{"compound": "Ga₄TeSe₂S", "space_group": "P3m1, no. 156", "method": "LDA", "ΔEf [eV atom⁻¹]": -0.53}
{"compound": "Ag4In2SnSb", "space_group": "Pmm2", "system": "at 1.5 GPa", "method": "PBE", "average DOS within approximately ±0.2 eV of the Fermi level [states/eV per atom]": 0.385}
{"compound": "Fe₂PtNi", "space_group": "I4/mmm, no. 139", "method": "EAM (force field)", "mean atomic volume [Å3/atom]": 11.8}
{"compound": "Zr₃Fe₄Si₄", "space_group": "Immm, no. 71", "method": "PBE", "lattice constant a [angstrom]": 3.844, "b [angstrom]": 6.479, "lattice constant c [angstrom]": 12.74}
{"compound": "Ta₂O₅ (tantalum pentoxide)", "space_group": "Cmmm, no. 65", "system": "biaxially strained by +1.5% in the (001) plane", "method": "r2SCAN0", "calculated direct gap Eg,dir [eV]": 5.231, "measured": "unstrained Ta2O5 (Amm2): band gap = 4.0 eV (powder, diffuse reflectance)"}
{"compound": "CdZnCl₄", "space_group": "C2/m, no. 12", "method": "optB86b-vdW", "calculated direct gap Eg,dir [eV]": 3.785}
{"compound": "RbPbBr₂I", "space_group": "P4/mmm, no. 123", "method": "PBE", "mean atomic volume [Å3/atom]": 45.7}
{"compound": "β-quartz silica", "method": "HSE06@PBE", "calculated direct gap Eg,dir [eV]": 7.645, "measured": "SiO2 (P42/mnm): optical gap = 8.75 eV (single crystal, 290 K, optical absorption threshold)"}
{"compound": "Ga5PAs3Sb", "space_group": "Cm", "method": "PBE+D3(BJ)", "mean atomic volume [Å3/atom]": 23.6}
{"compound": "WMoN2", "space_group": "P3m1", "method": "PW91", "average DOS within approximately ±0.4 eV of the Fermi level [states/eV per atom]": 0.398}
{"compound": "Hg8SSe3Te4", "space_group": "C2/m", "method": "PET-MAD-S 1.6 (machine-learned potential)", "remark": "without LO-TO splitting", "maximum zone-center phonon frequency (no LO-TO splitting) [cm^-1]": 163}
{"compound": "Ga₂AlP₃", "space_group": "Cmc2₁, no. 36", "system": "biaxially strained by +0.8% in the (100) plane", "method": "HSE06@PBE", "calculated direct gap Eg,dir [eV]": 2.435}